[r2SCAN] bronze-phase titanium dioxide, uniaxial [010] strain of -0.5%: lattice constant a = 12.21 Å, lattice constant b = 3.715 Å, lattice constant c = 6.569 Å, density = 3.724 g/cm³, mean distance to the nearest neighbour = 1.849 Å, shortest distance from O to its first shell of neighbours = 1.764 Å [experiment: TiO2 (C2/m): a = 12.197, b = 3.754, c = 6.535 Å (on the paper's own axes); unstrained TiO2 (TiO2(B), monoclinic, C2/m): density 3.73 g/cm³]